formula	space group	case	method	result	measured
PtIrRh	P-3m1	(0001) face	r2SCAN	r2SCAN molecular adsorption energy of H2O -0.26 eV	-
beryllium silicate	I-42d	-	HSE06	calculated lowest direct bandgap 8.11 eV	Be2SiO4 (R-3): band gap 8.5 eV (single crystal, 300 K, estimate from VUV reflection and luminescence excitation spectra)
Pt3Nd5	P6_3/mcm	-	r2SCAN	formation energy from the elements -0.95 eV atom⁻¹	-
SnCd2GeN4	Pmn2_1	(0 1 0) face	the study of adsorption in HSE06+D4 (starting from r2SCAN+rVV10's structures)	HSE06-D4 Ead of O 2.27 eV; HSE06-D4 Ead of S -0.35 eV; E_ads(O) − E_ads(S) (HSE06+D4) 2.62 eV	-
Be4B6O13	R3m	-	HSE06	calculated lowest direct bandgap 8.67 eV; density 2.94 g cm⁻³; energy above the lowest-energy combination of other phases 44 meV/atom	-
Pd3Lu4	I4/mmm	(0 0 1) face	r2SCAN+rVV10	surface energy γ 1.21 J m⁻²	-
WTiHf3C4	Cm	-	r2SCAN	calculated band gap 0.00 eV	-
Ca2Li3PN4	P2_1	gap: HSE06, wavelength: 589, thickness: 500	r2SCAN	calculated Kane energy EP of the lowest direct interband transition 1.23 eV	-